Simulation summary

r2SCAN meta-GGA run on ScNbZn4 (F-43m) finished: scandium 3d occupation number per atom = 2.2, normalized first moment of the occupied Sc 3d projected density of states about EF = -1.49 eV, niobium 4d occupation number per atom = 4.8, normalized first moment of the occupied Nb 4d projected density of states about EF = -1.55 eV, zinc 3d occupation number per atom = 9.9, normalized first moment of the occupied Zn 3d projected density of states about EF = -7.37 eV
r2SCAN meta-GGA run on CaSeO4 (P2_1/c) finished: average Ca Bader charge = 1.68 e, average Se Bader charge = 2.99 e, average O Bader charge = -1.17 e
r²SCAN+rVV10 run on C7H4O3S (P2_1/c) finished: formation energy = -0.34 eV per atom
r2SCAN meta-GGA run on La3In2Ge (P-3m1) finished: absorption cross section per unit volume of a small sphere in water from 400 to 700 nm = 17 μm²/μm³, absorption cross section per unit volume of a small sphere in water from 700 to 1350 nm = 3.9 μm²/μm³
r2SCAN meta-GGA run on Hf2Rh3Zn (P-3m1) finished: optical reflectivity R at 450 nm = 39 %, optical reflectivity R at 550 nm = 38 %, optical reflectivity R at 633 nm = 45 %, optical reflectivity R at 650 nm = 47 %
r2SCAN meta-GGA run on HfAuZn (P6_3/mmc) finished: unscreened Drude plasma energy = 5.79 eV, minimum Drude plasma frequency over polarization directions = 4.08 eV, first (lowest) plasmon energy = 14.09 eV, quasi-static Q_LSPR (−ε1/ε2) at 633 nm = 0.11, total solar absorptance of an opaque surface = 40 %, luminous transmittance T_lum for a 10 nm thin film = 24 %
r²SCAN shifted to the HSE06 gap run on CsRhCdH6 (P312) finished: E_onset (direct absorption, α = 1/μm) = 4.15 eV, calculated onset energy in excess of the band gap Eg = 0.76 eV, E_onset (direct absorption, α = 10/μm) = 4.43 eV, direct absorption coefficient at 589 nm = 0.00 per μm, ideal solar cell efficiency for a 0.5 μm thick absorber with direct absorption only = 0.0 %
r²SCAN+rVV10 run on Ta2CSe2 (R-3m) finished: tantalum 5d occupation number per atom = 3.8, carbon 2p occupation number per atom = 3.4, normalized first moment of the occupied C 2p projected density of states about EF = -5.08 eV, selenium 4p occupation number per atom = 4.3, normalized first moment of the occupied Se 4p projected density of states about EF = -3.53 eV
r²SCAN+U run on CaWSbO6 (C2/c) finished: average Ca Bader charge = 1.69 e, average W Bader charge = 2.90 e, average Sb Bader charge = 3.03 e, average O Bader charge = -1.27 e
r²SCAN+U run on CeLuO3 (Pnma) finished: m(Ce) = 0.94 Bohr magnetons
r²SCAN+rVV10 run on (NH4)2Pd(C2O4)2·2H2O (P2_1/c) finished: atomic volume = 9.0 Å^3/atom [experiment: volume = 9.69 Å³/atom (298 K, diffraction)]
r2SCAN meta-GGA run on BaPd(SO4)2 (C2/m) finished: bulk modulus K = 32 GPa
r²SCAN+U run on Ba2CuPtO6 (P-3m1) finished: Vzz(Ba) = 12.1 ×10²¹ V/m², ηQ(Ba) = 0.00, absolute value of the nuclear quadrupole coupling constant of barium = 69.3 MHz, highest Ba NQR frequency = 34.6 MHz, Vzz(Cu) = 3.29 ×10²¹ V/m², ηQ(Cu) = 0.00
r²SCAN+rVV10 run on Sr2InAs2 (Cmc2_1) finished: minimum indium–arsenic bond distance d_min = 2.70 Å, minimum strontium–arsenic bond distance d_min = 3.11 Å
r²SCAN+rVV10 run on Ba2Ag2Se3 (C2/m) finished: elastic modulus c46 = 1.7 GPa
r2SCAN meta-GGA run on BaS3O9 (P2_1) finished: rate of change of the band gap with pressure = 59.3 meV/GPa, calculated band-gap deformation potential dE_g/d ln V = -1.59 eV, calculated derivative of the smallest direct gap with respect to ln V = -1.64 eV, K = 26.9 GPa
r2SCAN meta-GGA run on Nb3Sb2S6 (P6_3/mcm), 121Sb Mössbauer effect finished: antimony isomer shift referenced to InSb = -5.19 mm/s, signed quadrupole coupling constant (QCC) of Sb = -12.66 mm/s, Vzz(Sb) = 28.9 ×10²¹ V/m², ηQ(Sb) = 0.00
r2SCAN meta-GGA run on YPdPtIn (P-3m1) finished: indium 5s occupation number per atom = 1.2, normalized first moment of the occupied In 5s projected density of states about EF = -6.11 eV, indium 5p occupation number per atom = 2.1, normalized first moment of the occupied In 5p projected density of states about EF = -3.11 eV
r2SCAN meta-GGA run on Sc4CoNi (C2/c) finished: largest on-site spin moment (sphere-integrated) = 0.58 Bohr magnetons
r2SCAN meta-GGA run on YBiRuO6 (P-31c) finished: average Y Bader charge = 2.25 e, average Bi Bader charge = 2.18 e, average Ru Bader charge = 2.16 e, average O Bader charge = -1.10 e
r2SCAN meta-GGA run on La2GeSi (Amm2) finished: formation energy = -0.87 eV per atom
r2SCAN meta-GGA run on Ni4IrPd3 (I4/mmm) finished: atomic volume = 12.9 Å^3/atom
r2SCAN meta-GGA run on SrRhCuZn (R3m) finished: elastic modulus c11 = 146 GPa, elastic modulus c12 = 59.9 GPa, elastic modulus c13 = 22.4 GPa, elastic modulus c33 = 94.7 GPa, elastic modulus c44 = 12.8 GPa, elastic modulus c14 = 1.6 GPa
HSE06 hybrid DFT run on K2HgCl4·H2O (Pbam) finished: calculated direct gap Eg^dir = 3.96 eV, calculated band-gap energy (incl. SOC) = 3.93 eV, calculated Eg^dir (with SOC) = 3.93 eV
r²SCAN+rVV10 run on Gd5Sb3 (P6_3/mcm) finished: average Gd Bader charge = 1.12 e, average Sb Bader charge = -1.87 e
r²SCAN+U run on MgCoSnO4 (Imma) finished: absolute value of the nuclear quadrupole coupling constant of cobalt = 107 MHz, highest Co NQR frequency = 21.5 MHz, Vzz(Sn) = -9.07 ×10²¹ V/m², ηQ(Sn) = 0.70
r²SCAN+U run on NiGa2O4 (Imma) finished: average Ni Bader charge = 1.32 e, average Ga Bader charge = 1.97 e, average O Bader charge = -1.32 e
r²SCAN+rVV10 run on RbLaSiS4 (Pnma) finished: me* (DOS) = 3.5 m0, effective conduction band density of states (300 K) = 1.6e+20 cm^-3, ΔE to next CB = 0.00 eV, hole effective mass = 0.94 m0, density-of-states mass md* for holes = 3.3 m0, effective DOS Nv (T = 300 K) = 1.5e+20 cm^-3
r2SCAN meta-GGA run on CoSn (C2/m) finished: DOS(EF) = 0.44 per eV per atom
r²SCAN+rVV10 run on IrTe7Br7 (P-1), 193Ir Mössbauer spectrum finished: Ir Mössbauer shift δ (w.r.t. Ir metal) = -0.69 mm/s
r²SCAN+rVV10 run on C12H8AgN3O3S (P-1) finished: minimum carbon–hydrogen bond distance d_min = 1.08 Å, minimum oxygen–nitrogen bond distance d_min = 1.25 Å, minimum carbon–nitrogen bond distance d_min = 1.31 Å, closest C–C contact distance = 1.38 Å, minimum carbon–sulfur bond distance d_min = 1.72 Å, minimum silver–nitrogen bond distance d_min = 2.19 Å
r²SCAN+rVV10 run on Ag2PbRuCl8 (P-1) finished: hole effective mass along a direction 23° from [1−11] = 2.2 m0, hole effective mass along a direction 13° from [1−10] = 7.0 m0, hole effective mass along a direction 20° from [110] = 12 m0